Compound & Space group & observed & Method & Result \\
\hline
monoclinic Cs$_{2}$Tl$_{4}$SbF$_{9}$ & Cm, No. 8 & - & r²SCAN+rVV10 & volume 20.7 Å³ per atom \\
tetragonal LiTi$_{2}$Ni$_{3}$Sb$_{3}$ & I$\bar{4}$m2, No. 119 & - & DFT (PBE) & formation energy -0.58 eV per atom \\
monoclinic GaI$_{2}$Br & P2$_{1}$/c, No. 14 & - & hybrid DFT (HSE06) & calculated least direct gap 3.43 eV \\
rhombohedral KLi$_{2}$MnF$_{6}$ & R$\bar{3}$, No. 148 & - & r²SCAN+U & density 3.10 g/cm³; energy above competing phases 72 meV/atom \\
CaSiN2 & Pbca & - & DFT (r2SCAN) & formation energy -1.43 eV per atom \\
CsRbF4 & I41/amd & - & PBE0 & magnetic moment 0.00 μB per atom \\
monoclinic As$_{2}$O$_{3}$ & P2/c, No. 13 & As2O3 (phase not stated): density 3.86 g/cm³ (printed as specific gravity), cohesive energy 4.16 eV per atom (heats of formation) & DFT (PBE) & density 4.49 g/cm³; energy above competing phases 181 meV/atom; cohesive energy 4.08 eV/atom \\
Ag3AsSe4 & I-43m & - & hybrid DFT (HSE06) & calculated band gap 0.62 eV \\
KFeBr4 & Pnma, orthorhombic & - & r²SCAN+rVV10 & volume 33.6 Å³ per atom \\
hexagonal CaAgAs & P$\bar{6}$2m, No. 189 & volume 21.32 Å³/atom (diffraction) & DFT (r2SCAN) & volume 21.4 Å³ per atom \\
Bi2O2(CN2) & Fmmm & - & DFT (r2SCAN) & formation energy -0.43 eV per atom \\
monoclinic MgFe$_{2}$O$_{4}$ & P2$_{1}$/c, No. 14 & MgFe2O4 (Fd-3m): saturation magnetisation 0.14 T (298 K); MgFe2O4 (spinel, Fd-3m): ordered moment 3.89 μB (for Fe, Fe3+ on tetrahedral A site, 14 mol% Mg on A sites, neutron diffraction) & r²SCAN+U & largest atomic moment 3.92 μB; magnetisation 0.00 T; lead of parallel spins over the best other order -108 meV per magnetic atom \\